orthorhombic AlCu₂Ni (#65), -3% biaxial strain in the (010) plane / EAM (force field) (remark: doubtful: it relaxed to a cell whose proportions differ from the given one's by over 8%) / V/N: 13 Å^3/atom
trigonal AlGa₂In₃N₆ (#156), +3% uniaxial strain along [11-20] / GFN1-xTB (tight binding) / V/N: 15 Å^3/atom
wurtzite GaP (P63mc) / GFN1-xTB (tight binding) / V/N: 23 Å^3/atom [experimental value: GaP (F-43m): volume 20.24 Å³/atom (diffraction)]
monoclinic GeBiSbTe₄ (#12), -1% biaxial strain in the (001) plane / PBE / V/N: 31 Å^3/atom
m-hafnium oxide / MACE-MPA-0 (machine-learned potential) / V/N: 12 Å^3/atom [experimental value: volume 11.53 Å³/atom (diffraction)]
Al2AsP (P-4m2), -1.5% uniaxial strain along [001] / LDA / V/N: 21 Å^3/atom
zinc blende boron phosphide / GFN1-xTB (tight binding) / V/N: 12 Å^3/atom [experimental value: volume 11.77 Å³/atom (diffraction)]
tetragonal lead indium tantalate (#87) / MACE-MPA-0 (machine-learned potential) / V/N: 14 Å^3/atom
tetragonal silver tetrafluoroaurate (#140) / PET-OMat-S+D3(BJ) (machine-learned potential) / V/N: 15 Å^3/atom [experimental value: volume 15.12 Å³/atom (diffraction)]
CoNiSi (F-43m) / r²SCAN (remark: doubtful) / V/N: 13 Å^3/atom
cubic HInO₂ (#205) / PET-OMat-S (machine-learned potential) / V/N: 10 Å^3/atom [experimental value: HInO2 (Pmn21): volume 9.80 Å³/atom (diffraction)]
calcite-type iron borate, spins alternating (0001) planes / PBEsol / V/N: 9 Å^3/atom [experimental value: FeBO3 (R-3c): volume 8.95 Å³/atom (diffraction)]
Mn2HgSn (Pmmm), +3% biaxial strain in the (100) plane / PBE / V/N: 19 Å^3/atom
CsCl-type CdAu / r²SCAN / V/N: 19 Å^3/atom [experimental value: volume 18.30 Å³/atom (diffraction)]
monoclinic Sn₂Zn₃Pt₃ (#6) / PBEsol / V/N: 17 Å^3/atom
tetragonal Ge₃C (#115) / MS2 / V/N: 17 Å^3/atom